Simulation summary

Calculations on orthorhombic ZrTaSi$_2$ (space group Pmmm, #47) with PET-OMAD-S (machine-learned potential) yield a lowest optical phonon frequency at Γ (imaginary shown as negative) of -97.57 cm-1.
Calculations on orthorhombic ordered Sn$_{0.5}$Ge$_{0.5}$O$_2$ (space group Cmmm, #65) (+2% biaxial strain parallel to (001)) with DFT-PBE yield an energy relative to the unstrained structure of 7.164 meV atom⁻¹ and an average in-plane stress (σ$_{xx}$ + σ$_{yy}$)/2 (tensile > 0) of 5.250 GPa.
With DFT (LDA), we obtain for trigonal GaB$_3$As$_2$Sb$_2$ (space group P3m1, #156) (at a pressure of 12 GPa) a density of states within about 0.2 eV of the Fermi energy of 0.069 states/eV per atom.
With DFT-PBEsol, we obtain for trigonal Cu$_2$InGaO$_4$ (space group P-3m1, #164) (+1.5% uniaxial strain parallel to [0001]) a unit cell dimension a of 3.120 Å, a unit-cell edge length c of 11.72 Å, a density of 6.316 g/cm3, a mean nearest-neighbour distance of 1.914 Å, a smallest first-neighbour distance of oxygen of 1.850 Å and a largest O–ligand distance in the first coordination shell of 2.049 Å.
With PET-OMat-S+D3(BJ) (machine-learned potential), we obtain for rhombohedral ordered In$_{0.5}$Ga$_{0.5}$Se (space group R3m, #160) a bulk modulus B of 30 GPa.
Calculations on gamma-InSe (space group R3m) (-2% uniaxial strain along [0001]) with DFT (LDA) yield a lowest optical phonon frequency at Γ (imaginary shown as negative) of 40.01 cm-1.
Calculations on rhombohedral Zn$_2$GaAl$_3$O$_8$ (space group R-3m, #166) with DFT-PBEsol yield a density of 5.000 g/cm3, a mean nearest-neighbour distance of 1.930 Å, a unit cell dimension a of 5.750 Å, a unit-cell edge length c of 14.24 Å and an average Ga-site bond length (6 nearest neighbors) of 1.984 Å.
Calculations on SrPbZr2O6 (space group I-42m) with MACE-MPA-0 (machine-learned potential) yield a lowest optical phonon frequency at Γ (imaginary shown as negative) of -91.67 cm-1.
With DFT-PBEsol, we obtain for Mg2STe (space group P3m1) (-1% biaxial strain in the (0001) plane) a static dielectric constant ε$_0$ of 7.9.
Calculations on WMoSe4 (space group P-6m2) with DFT-PBE yield a computed minimum direct energy gap of 1.314 eV. Experimentally, WMoSe4 (alloy, P63/mmc) has a smallest direct gap of 1.6 eV (80 K, reflectance).
Calculations on rhombohedral GaBAsSb (space group R3m, #160) with DFT-PBE yield a C13 of 27.81 GPa, a C33 of 175.6 GPa, a C44 of 46.93 GPa, a Voigt-Reuss-Hill Poisson ratio ν$_{VRH}$ of 0.201, a Vickers hardness H$_V$ from an empirical formula of 8.361 GPa and a longitudinal acoustic velocity (polycrystalline average) of 5.206 km s⁻¹.
Calculations on Nb3MoO6 (space group R3) (+0.5% biaxial strain in the (0001) plane) with DFT-PBEsol yield a density of states within about 0.2 eV of the Fermi energy of 0.667 states/eV per atom, an energy relative to the unstrained structure of 0.508 meV atom⁻¹ and an average in-plane stress (σ$_{xx}$ + σ$_{yy}$)/2 (tensile > 0) of 1.591 GPa.
Calculations on γ′-Fe4N (space group Pm-3m) with BLYP yield a volume of 11.4 Å^3/atom. Experimentally, Fe4N (P-43m) has a volume of 10.89 Å³/atom (diffraction).
Calculations on tetragonal HfWO$_5$ (space group I4mm, #107) (at a pressure of 5 GPa) with DFT-PBE yield a unit cell dimension a of 5.300 Å, a unit-cell edge length c of 9.389 Å, a density of 5.571 g/cm3, a mean nearest-neighbour distance of 1.860 Å, a smallest first-neighbour distance of oxygen of 1.808 Å and a largest O–ligand distance in the first coordination shell of 2.000 Å.
With DFT-PBEsol, we obtain for rhombohedral GaInO$_3$ (space group R-3, #148) a computed band gap of 1.69 eV. As measured, GaInO3 (β-Ga2O3 type, C2/m) has a band gap of 3.3 eV (approximate).
Calculations on Hf2SiN4 (space group Cc) with SevenNet-0 (machine-learned potential) yield a lowest optical phonon frequency at Γ (imaginary shown as negative) of 74.09 cm-1.
Calculations on monoclinic LaCuS$_2$ (space group P2$_1$/c, #14) (-1% uniaxial strain parallel to [010]) with DFT-PBEsol yield a m$_h$* (harmonic average over directions) of 0.454 m_0, an energy relative to the unstrained structure of 0.749 meV atom⁻¹ and an applied uniaxial stress (σ > 0 for tension) of -1.158 GPa.
With MACE-MPA-0 (machine-learned potential), we obtain for TaNbO5 (space group P2/m) a formation energy from the elements of -2.81 eV atom⁻¹.
With DFT-PBEsol, we obtain for Ge2SiN4 (space group Cc) (+1.12% shear strain between [010] and [001]) an energy relative to the unstrained structure of 0.396 meV atom⁻¹ and a tangential stress of 1.082 GPa.
Calculations on rock-salt RbF (space group Fm-3m) with GW (G0W0@LDA) yield a computed band gap of 8.99 eV. Experimentally, RbF (Fm-3m) has a band gap of 10.3 eV (NaCl structure).
With DFT-PBEsol, we obtain for orthorhombic MgSnO$_2$ (space group Pmn2$_1$, #31) a computed band gap of 0.99 eV.
Calculations on trigonal SrMgCoF$_6$ (space group P-31c, #163) with PBE+U yield a formation energy from the elements of -3.49 eV atom⁻¹.
Calculations on TaTi3Si2Ge2 (space group Pmmm) (-4.5% biaxial strain in the (100) plane, other dimensions held) with DFT-PBE yield a mean nearest-neighbour distance of 2.555 Å, a smallest first-neighbour distance of tantalum of 2.602 Å and a largest Ta–ligand distance in the first coordination shell of 2.849 Å.
Calculations on Nb5Si3 (space group I4/mcm) with WC yield a density of states within about 0.4 eV of the Fermi energy of 0.421 states/eV per atom.